DFT results

gallium monoarsenide [P6_3/mmc, #194] by PBE+D3(BJ) => mean atomic volume 19 Å³ per atom [experiment: GaAs (F-43m): volume 22.59 Å³/atom (diffraction)]
paraelectric lithium metatantalate, +2% uniaxial strain parallel to [0001] by DFT-PBEsol => mean atomic volume 11 Å³ per atom [experiment: unstrained LiTaO3 (R3c): volume 10.57 Å³/atom (293 K, diffraction)]